DFT results

According to hybrid DFT (HSE06), Li2SiS3 (Cmc21, no. 36) has a calculated smallest direct band-gap energy E_g,dir of 4.36 eV.
At the hybrid DFT (HSE06) level, anti-K2NiF4-type Ca4Sb2O shows a calculated smallest direct band-gap energy E_g,dir of 1.84 eV and a bandgap calculated with spin–orbit coupling (SOC) of 1.34 eV.
According to hybrid DFT (HSE06), TlNa3F6 (P21/c, no. 14) has a calculated smallest direct band-gap energy E_g,dir of 5.56 eV.
According to hybrid DFT (HSE06), Ca3(AsO4)2 (R-3m) has a calculated smallest direct band-gap energy E_g,dir of 6.19 eV.
According to hybrid DFT (HSE06), Al2K2Sb2O7 (P-3m1, no. 164) has a calculated smallest direct band-gap energy E_g,dir of 4.77 eV.
At the r2SCAN+U level, CuMnCl3 (R-3) shows a calculated smallest direct band-gap energy E_g,dir of 3.42 eV.
At the hybrid DFT (HSE06) level, zinc(II) oxide shows a calculated smallest direct band-gap energy E_g,dir of 2.55 eV. Experimentally, ZnO (P63mc) has a band gap of 3.44 eV (0 K, direct).
According to hybrid DFT (HSE06), Na3YBr6 (P21/c) has a calculated smallest direct band-gap energy E_g,dir of 5.54 eV and a bandgap calculated with spin–orbit coupling (SOC) of 5.40 eV.
According to hybrid DFT (HSE06), Ba2Mg3H10 (C2/m) has a calculated smallest direct band-gap energy E_g,dir of 4.47 eV.
According to hybrid DFT (HSE06), FeAgF5 (C2/c, no. 15) has a calculated smallest direct band-gap energy E_g,dir of 3.01 eV.
According to hybrid DFT (HSE06), InCuSiS4 (I-4, no. 82) has a calculated smallest direct band-gap energy E_g,dir of 2.80 eV.
At the hybrid DFT (HSE06) level, Sr6P3N (R-3, no. 148) shows a calculated smallest direct band-gap energy E_g,dir of 1.76 eV.
According to hybrid DFT (HSE06), CuSrLi3N2 (I41md, no. 109) has a calculated smallest direct band-gap energy E_g,dir of 1.53 eV and a bandgap calculated with spin–orbit coupling (SOC) of 1.32 eV.
According to hybrid DFT (HSE06), Ca2Al2O5 (Ima2) has a calculated smallest direct band-gap energy E_g,dir of 5.31 eV.
At the r2SCANh level, VAg6F12 (P-1, no. 2) shows a calculated smallest direct band-gap energy E_g,dir of 1.24 eV, a crystallographic density D_x of 5.49 g cm⁻³ and an energy above the convex hull of competing phases of 8 meV per atom.
At the hybrid DFT (HSE06) level, Ba5Sb4 (Cmce, no. 64) shows a calculated smallest direct band-gap energy E_g,dir of 1.15 eV.
According to hybrid DFT (HSE06), lithium zinc thiophosphate (I-4, no. 82) has a calculated smallest direct band-gap energy E_g,dir of 4.30 eV.
At the hybrid DFT (HSE06) level, SrCoRuO5 (P21/c) shows a calculated smallest direct band-gap energy E_g,dir of 1.80 eV.
According to r2SCAN+rVV10, ordered CdTe0.2Se0.8 (I-4, no. 82) has a calculated smallest direct band-gap energy E_g,dir of 1.02 eV. Experimentally, CdTe0.2Se0.8 (alloy, P63mc) has a band gap of 1.56 eV (film, optical absorption).
At the hybrid DFT (HSE06) level, NaMnO4 (P21/c) shows a calculated smallest direct band-gap energy E_g,dir of 3.12 eV.
At the r2SCANh level, ZrAg3F7 (Cm, no. 8) shows a calculated smallest direct band-gap energy E_g,dir of 3.21 eV, a crystallographic density D_x of 5.64 g cm⁻³ and an energy above the convex hull of competing phases of 16 meV per atom.
According to hybrid DFT (HSE06), CuSbS (Pnma, no. 62) has a calculated smallest direct band-gap energy E_g,dir of 0.65 eV.
According to hybrid DFT (HSE06), barium diselenite (P21/c, no. 14) has a calculated smallest direct band-gap energy E_g,dir of 4.92 eV.
At the hybrid DFT (HSE06) level, CdAsP (I212121) shows a calculated smallest direct band-gap energy E_g,dir of 1.76 eV and a bandgap calculated with spin–orbit coupling (SOC) of 1.15 eV.